Task: estimate the VASP (PBEsol) result for CuGaS2 doped to 10^18 cm⁻³ with zinc and prepared at a growth temperature of 900 °C, a copper share of 1 and an anion share of 1 (remark: in holes, at the solubility limit).
Answer: log10 of the doping limit per cubic centimeter 20.97

Task: estimate the HSE06 configuration-coordinate curves (equal parabolas), with PBE+U band edges corrected to HSE06 result for the C–Si center in Al18Ga18N36.
Answer: hole-capture barrier energy 0.00954 eV

Q: What does r2SCAN meta-GGA give for the (1 0 1) facet of LaNiSn (Pnma, No. 62) (spin polarization neglected)?
A: The surface energy σ is 0.82 J/m2.

Task: estimate the r2SCAN meta-GGA result for the (1 0 0) facet of AcPt2Pb2 (P21/m, No. 11).
Answer: work function Φ 3.69 eV

Q: What does r2SCAN+U ΔSCF, scaled to measurement give for ordered Na0.5Li0.5I0.5Br0.5 (P3m1, No. 156)?
A: The lowest Eu²⁺ 4f–5d absorption energy is 3.13 eV and the energy of the radiative 5d → 4f transition of divalent europium is 2.96 eV.

Task: estimate the DFT code (PBE) result for the carbon-decorated Σ3(112) boundary of tungsten.
Answer: GB energy -0.361 J/m2, segregation energy of the most weakly bound solute -1.72 eV and grain boundary excess volume per unit area 0.301 angstrom

Task: estimate the r2SCAN meta-GGA result for LiMgF3 (R3c, No. 161).
Answer: E_form -3.56 eV atom⁻¹

Task: estimate the r2SCAN meta-GGA result for LaAuPb (F-43m, No. 216).
Answer: cell volume per atom 29.2 A^3/atom

Task: estimate the r2SCAN meta-GGA result for Na3MoO3N (Pmn21).
Answer: cell volume per atom 15.8 A^3/atom
In experiments on it, the volume is 15.96 Å³/atom (diffraction).

Q: What does r2SCAN+rVV10 give for the (111) surface of cubic K2SnCl6 (Fm-3m)?
A: The surface energy σ is 0.15 J/m2.

Q: What does r2SCAN meta-GGA give for K3ScV2O8 (P-3m1)?
A: The hole self-trapping energy is 0.62 eV and the separation between the STH level and the top of the valence band is 1.57 eV.

Task: estimate the r2SCAN meta-GGA result for ScPt2B2C (I4/mmm, No. 139).
Answer: cell volume per atom 12.4 A^3/atom